{"formula": "HfRh2Cu", "sg": "P4/mmm", "xc": "r2SCAN+SOC", "average volume per atom [Å³ per atom]": 14.6}
{"formula": "WSi5C6", "sg": "P3m1, trigonal", "xc": "PET-OMAD-S (machine-learned potential)", "average volume per atom [Å³ per atom]": 10.7}
{"formula": "PdAuSn4", "sg": "P4/mmm", "xc": "r2SCAN", "average volume per atom [Å³ per atom]": 23.9}
{"formula": "Sr2CsO6I", "sg": "R-3, rhombohedral", "xc": "LDA", "average volume per atom [Å³ per atom]": 17.2}
{"formula": "TiAs", "sg": "P6_3/mmc, hexagonal", "xc": "SevenNet-l3i5 (machine-learned potential)", "average volume per atom [Å³ per atom]": 17.5}
{"formula": "ZrSc2CuO", "sg": "P4/mmm, tetragonal", "xc": "MS2", "average volume per atom [Å³ per atom]": 16.2}
{"formula": "SiSn", "sg": "P63mc", "case": "at 4 GPa", "xc": "PBEsol", "average volume per atom [Å³ per atom]": 25.4}
{"formula": "V8N", "sg": "Fm-3m", "xc": "HSE06", "average volume per atom [Å³ per atom]": 12.5}
{"formula": "GaHfSc2C", "sg": "P4/mmm, tetragonal", "xc": "LDA", "average volume per atom [Å³ per atom]": 16.7}
{"formula": "GaZrSi2", "sg": "I4/mmm, tetragonal", "xc": "HSE06", "average volume per atom [Å³ per atom]": 16.1}
{"formula": "half-Heusler RuVSb", "sg": "F-43m, cubic", "xc": "PET-OMat-S (machine-learned potential)", "average volume per atom [Å³ per atom]": 18.4}
{"formula": "Na2InAsIBr5", "sg": "P1", "xc": "r2SCAN", "average volume per atom [Å³ per atom]": 32.9}
{"formula": "ZnAgSc2Ba", "sg": "I4mm, tetragonal", "xc": "r2SCAN", "average volume per atom [Å³ per atom]": 27.0}
{"formula": "InLu2Sc6S3", "sg": "C2/m, monoclinic", "xc": "PBEsol", "average volume per atom [Å³ per atom]": 21.2}
{"formula": "AlZn2NaO4", "sg": "I-42m, tetragonal", "xc": "r2SCAN", "average volume per atom [Å³ per atom]": 11.8}
{"formula": "YMg2", "sg": "Fd-3m, cubic", "xc": "HSE06", "average volume per atom [Å³ per atom]": 26.2, "experiment": "YMg2 (P63/mmc): volume 25.65 Å³/atom (diffraction)"}